DFT results

Formula, Space group, Case, Functional, Result, experimental value
Ti-Ir-Sn compound TiIrSn, "F-43m, #216", -, r²SCAN, average volume per atom 19.6 A^3/atom, -
calcium tin fluoride (Ca3SnF4), "P4/mmm, #123", -, "r²SCAN+rVV10, for the best-conducting or the mean polarisation", lowest plasmon energy (best-conducting or mean polarization) 2.44 eV, -
lanthanum nickel iridium silicide (La2NiIrSi6), "P4mm, #99", -, r²SCAN+rVV10, net magnetic moment μ 0.00 μB per atom, -
Cu2OF2, "C2/c, #15", -, r²SCAN, density 5.42 g/cm^3; energy relative to competing phases -8 meV/atom; E_coh 3.89 eV per atom, -
Ba2AcN2Cl, "P-3m1, #164", -, HSE06, computed minimum vertical gap between the valence and conduction bands 1.40 eV; computed band gap including spin-orbit coupling 1.27 eV, -
LiAlSi2O6, "P43, #78", temperature: 300, Boltzmann equation in r²SCAN, "average lattice thermal conductivity at 300 K (r2SCAN) 2.16 W/m-K; lattice contribution to the thermal conductivity along the least conducting axis at 300 K, calculated by solving the BTE with the r²SCAN functional 2.13 W/m-K; max-to-min anisotropy ratio of the phonon thermal conductivity at 300 K from r²SCAN BTE calculations 1.02; average relative linewidth ⟨Γ/ω⟩ at 300 K from the r2SCAN phonon Boltzmann equation 4.1 %; ratio of coherence conductivity κc to total lattice thermal conductivity κL at 300 K (BTE with the r2SCAN functional) 51 %", LiAlSi2O6 (phase not stated): thermal conductivity 5.02 W/(m K)
Na5As2H, "R3m, #160", -, PBEsol, density 2.49 g/cm^3, -
CuZnSe2, I-42d, -, PBEsol, logarithmic average phonon frequency ω_log 9.8 meV; clean-limit London penetration depth 62 nm; coherence length ξ of the defect-free superconductor 1184 nm; λ⟨ω²⟩ 104 meV², -
PbTaSe2, P-6m2, -, r²SCAN+rVV10, "maximum plasma frequency over all directions 5.00 eV; plasma frequency anisotropy (ωp,max − ωp,min) 2.50 eV", -
potassium magnesium hydride (K2MgH4), "I4/mmm, #139", -, rev-vdW-DF2, average volume per atom 15.4 A^3/atom, volume 15.82 Å³/atom (diffraction)
HfTaB2P, "P3m1, #156", -, r²SCAN, density 11.20 g/cm^3; energy relative to competing phases 57 meV/atom; DOS at EF 0.13 per eV per atom, -
potassium sodium gallium phosphide (K2NaGaP2), "Ibam, #72", -, vdW-DF3-opt2, net magnetic moment μ 0.00 μB per atom, -